DFT results

Experimentally, unstrained AgGaS2 (phase not stated) has a band gap of 2.7 eV (direct). Within MS-PBEl, AgGaS2 (AGS) [Amm2, No. 38] (in the AgInS2 lattice) is found to have a calculated band-gap energy of 0.0 eV. Within HSE06, PbZn4Se5 (lead zinc selenide) [I4/mmm, No. 139] (remark: doubtful: it includes the strain energy of another functional's geometry) is found to have a heat of formation of -0.5 eV atom⁻¹. HgO [P3221] (+2% uniaxial strain along [11-20], other dimensions held) was studied in HSE06+D3, where its m_e* equals 1.18 m_0. Within r2SCAN, Co2Ni2In2BiSb [Pm, No. 6] is found to have a heat of formation of 0.1 eV atom⁻¹. Hf4Se7Te [P3m1, No. 156] ((0001)-plane biaxial strain: -3%) was studied in r²SCAN+D3(BJ), where its unit-cell edge length a equals 3.661 Å, its c equals 25.50 Å, its crystal density equals 7.823 g/cm3, its mean nearest-neighbour distance equals 2.661 Å, its minimum first-shell distance around Se equals 2.623 Å and its longest Se–X distance (X = first-shell neighbor) equals 2.651 Å. Within evGW@r²SCAN, LiAgCrO4 (lithium silver chromium oxide) [I-4, No. 82] ([001] axis strained uniaxially by +1.2%) is found to have a calculated minimum direct band gap of 5.665 eV and a median of the optical transition energies of 9.633 eV. CsRbNiC2 (cesium rubidium nickel carbide) [P-6m2, No. 187] was studied in r²SCAN+rVV10 (remark: doubtful), where its m_e* equals 0.30 m_0. Within r2SCAN, intermetallic Ir6Cu3AlIn2 [C2/m, No. 12] (in the Ag6Cu3AlIn2 lattice) is found to have an electronic density of states near the Fermi level (within about 0.4 eV) of 1.019 states/eV per atom. intermetallic NbRuCoPt [Pmmm, No. 47] ((001)-plane biaxial strain: -1.5%) was studied in r2SCAN, where its longest Nb–X distance (X = first-shell neighbor) equals 2.731 Å and its strain along the (001) plane normal equals 1.223 %. MnCuZn6 [P4/mmm] (+3% biaxial strain in the (001) plane, other dimensions held) was studied in PBEsol, where its electronic density of states near the Fermi level (within about 0.2 eV) equals 0.341 states/eV per atom, its spin polarization around the Fermi energy equals -25.26 %, its largest single-site spin moment (m_max) equals 3.142 μB and its mean in-plane stress σ_∥ (positive = tensile) equals 6.042 GPa. Experimentally, MnPd (P4/mmm) at ambient pressure has a volume of 14.84 Å³/atom (diffraction). Within rVV10, intermetallic MnPd [P4/mmm, No. 123] (3 GPa) (remark: not the ground state) is found to have a volume per atom of 15 Å^3/atom. Within BEEF-vdW, intermetallic IrCoRhAl4 [Amm2, No. 38] ((001)-plane biaxial strain: +2%) is found to have an electronic density of states near the Fermi level (within about 0.2 eV) of 0.488 states/eV per atom, a strain energy per atom of 10.96 meV per atom and a mean in-plane stress σ_∥ (positive = tensile) of 5.822 GPa. intermetallic LaAgPb [P63mc, No. 186] was studied in HSE06, where its electronic density of states near the Fermi level (within about 0.2 eV) equals 0.139 states/eV per atom, its G_VRH equals 37.61 GPa, its Young's modulus (Voigt–Reuss–Hill average) equals 93.63 GPa, its elastic stiffness constant C11 equals 119.4 GPa, its elastic stiffness constant C12 equals 50.76 GPa and its elastic stiffness constant C13 equals 33.78 GPa. InB3NP3 [Pm, No. 6] (3 GPa) was studied in SOGGA, where its reflectance R at λ = 589 nm equals 39.82 %, its 193 nm refractive index equals 1.560 and its extinction coefficient k at 193 nm equals 2.336. intermetallic HfIr [P4/mmm, No. 123] was studied in r2SCAN, where its compression modulus equals 224 GPa. Within r2SCAN, InB3AsSb3 [Amm2, No. 38] is found to have a heat of formation of 0.3 eV atom⁻¹. Within LDA, intermetallic CoAg2Cu [P4/mmm, No. 123] is found to have a magnetic moment of 0.4 Bohr magnetons per atom. intermetallic CoPt2Ni8 [C2/m, No. 12] was studied in r2SCAN, where its electronic density of states near the Fermi level (within about 0.4 eV) equals 1.058 states/eV per atom, its spin polarization around the Fermi energy equals -70.44 % and its largest single-site spin moment (m_max) equals 2.099 μB. Experiment gives Co0.75Mn0.25 (alloy, Fm-3m) a saturation moment per atom of 0.5 μB (magnetisation). Within r²SCAN+SOC, intermetallic MnCo3 [P-6m2, No. 187] is found to have a magnetic moment of 2.0 Bohr magnetons per atom. Within HSE06, intermetallic Zn8Pb [I4/mmm, No. 139] is found to have a heat of formation of 0.1 eV atom⁻¹. Within mBEEF, A15 V3Pd ([111] axis strained uniaxially by +0.5%) is found to have an electronic density of states near the Fermi level (within about 0.2 eV) of 1.492 states/eV per atom. Within SevenNet-0 (machine-learned potential), Ti6C5N [C2/m, No. 12] is found to have a G_VRH of 154.9 GPa, a Young's modulus (Voigt–Reuss–Hill average) of 391.0 GPa, a ν_H of 0.262, a longitudinal sound speed in the polycrystalline material of 9.837 km s⁻¹, a speed of sound (shear waves, polycrystal) of 5.585 km s⁻¹ and a Debye temperature derived from elastic moduli of 856.2 K. FeNb2TeS5 [Cm, No. 8] was studied in r²SCAN+rVV10, where its unit-cell edge length a equals 12.68 Å, its lattice parameter b equals 3.315 Å, its c equals 9.898 Å, its crystal density equals 4.753 g/cm3, its mean nearest-neighbour distance equals 2.394 Å and its conventional-cell β equals 117.2 deg. scheelite-type YVO4 [I41/a] (+2.4% biaxial strain in the (100) plane) was studied in r2SCAN, where its directionally averaged hole effective mass (harmonic mean) equals 2.189 m_0, its strain energy per atom equals 8.694 meV per atom and its mean in-plane stress σ_∥ (positive = tensile) equals 4.943 GPa.